| Compound | Space group | Case | Functional | Remark | Result | experiment |
|---|---|---|---|---|---|---|
| cubic Ta2MoLi | Fm-3m, no. 225 | - | WC | doubtful | mean Fermi velocity 3.641 10⁵ m/s | - |
| hexagonal MnBi | P6_3/mmc, no. 194 | -1.5% equibiaxial strain in (11-20) | LDA | - | mean Fermi velocity 3.052 10⁵ m/s; spin polarisation near the Fermi level -33.04 %; largest spin moment on one atom 2.848 μB; energy relative to the unstrained cell 3.384 meV/atom; mean in-plane stress, positive in tension -1.433 GPa | MnBi (P63/mmc): ordered moment 3.9 μB (for Mn, at 5 K, by neutron diffraction, on a single crystal) |
| hexagonal HfN | P6_3/mmc, no. 194 | -0.8% strain applied along the [0001] axis | r²SCAN | doubtful | mean Fermi velocity 7.059 10⁵ m/s | - |
| hexagonal TaN | P6_3/mmc, no. 194 | lattice fixed to that of HfN | GGA-PBE | doubtful | mean Fermi velocity 4.966 10⁵ m/s | - |